* Ru3IrNi2 intermetallic (P3m1, trigonal): PBEsol electronic DOS in a window of about ±0.2 eV centered on the Fermi energy 1.285 states/eV per atom, G_VRH 137.4 GPa, Young's modulus E in the Hill approximation 358.2 GPa, elastic modulus C11 522.5 GPa, elastic modulus C12 211.2 GPa, elastic modulus C13 189.4 GPa
* Cu2ZnPbS2Se2 (Fmm2, orthorhombic), using the Cu2ZnGeS2Se2 cell parameters: PBEsol electronic DOS in a window of about ±0.2 eV centered on the Fermi energy 0.214 states/eV per atom
* yttrium aluminum carbide Y2AlC (R-3m, rhombohedral): HSE06 electronic DOS in a window of about ±0.2 eV centered on the Fermi energy 0.470 states/eV per atom, mean carrier speed at the Fermi energy 3.592 10⁵ m/s
* AgIn2 (P63/mmc): vdW-DF3-opt2 electronic DOS in a window of about ±0.2 eV centered on the Fermi energy 0.354 states/eV per atom
* HfTaWMo intermetallic (Pmmm, orthorhombic): HSE06 electronic DOS in a window of about ±0.2 eV centered on the Fermi energy 1.020 states/eV per atom, mean carrier speed at the Fermi energy 5.797 10⁵ m/s
* SrCo2Pb2 intermetallic (I4/mmm, tetragonal), using the SrCo2Sn2 cell parameters: r2SCAN-L electronic DOS in a window of about ±0.2 eV centered on the Fermi energy 0.648 states/eV per atom
* titanium sulfide Ti3S (R-3c, rhombohedral): HSE06 electronic DOS in a window of about ±0.2 eV centered on the Fermi energy 0.516 states/eV per atom
* Ru2Ga3 intermetallic (I4/mmm, tetragonal): OFR2 electronic DOS in a window of about ±0.2 eV centered on the Fermi energy 0.385 states/eV per atom
* scandium zirconium tin nitride ScZrSnN (P-6m2, hexagonal), using the ScTiSnN cell parameters: r²SCAN electronic DOS in a window of about ±0.2 eV centered on the Fermi energy 0.291 states/eV per atom
* YRh2Zn3 intermetallic (P6/mmm, hexagonal): r2SCAN+rVV10 electronic DOS in a window of about ±0.2 eV centered on the Fermi energy 0.507 states/eV per atom
* NaCl-type ZnSe: PBEsol electronic DOS in a window of about ±0.2 eV centered on the Fermi energy 0.346 states/eV per atom, mean carrier speed at the Fermi energy 5.024 10⁵ m/s, G_VRH 38.27 GPa, Young's modulus E in the Hill approximation 99.66 GPa, total energy per atom referenced to the wurtzite (B4) structure 252.2 meV atom⁻¹, isotropic Poisson ratio (VRH) 0.302 [experiment: ZnSe (F-43m): shear modulus = 28.9 GPa (polycrystal, ultrasonic pulse-echo overlap), Young's modulus = 70 GPa; ZnSe (sphalerite, F-43m): Poisson's ratio = 0.28 (CVD material)]
* TiPdNiSn intermetallic (F-43m, cubic): HSE06 electronic DOS in a window of about ±0.2 eV centered on the Fermi energy 0.399 states/eV per atom, mean carrier speed at the Fermi energy 4.767 10⁵ m/s